PBE run on Pt2PAsSe6 (Cm) finished: density of states within about 0.2 eV of the Fermi energy = 0.571 states/eV per atom
PBEsol run on ordered Ga0.75Al0.25As (R3m), +4.5% uniaxial strain along [1-100], other dimensions held finished: E_strain = 17.58 meV/atom, longitudinal stress in uniaxial tension (+) or compression (−) = 5.428 GPa
LDA run on Pt3TeSSe4 (Cm) (remark: doubtful: it includes the strain energy of another functional's geometry) finished: ΔE_f = -0.41 eV/atom
PBEsol run on FeAsCl (Pmn21) finished: computed E_g (direct) = 0.416 eV
r2SCAN run on Cs2Ni2Ge2O7 (P-31m) finished: total magnetic moment per atom = 0.00 Bohr magnetons per atom
PET-OMat-S (machine-learned potential) run on Y2Al5GaN8 (P4/mmm) (remark: without LO-TO splitting) finished: ω_max(Γ) = 798 cm⁻¹
LDA run on Li6CSe (P-6m2) finished: density of states within about 0.2 eV of the Fermi energy = 0.105 states/eV per atom
TPSS run on BaGeF6 (R-3m) finished: volume = 14.2 Å³ per atom [measured: volume = 13.63 Å³/atom (diffraction)]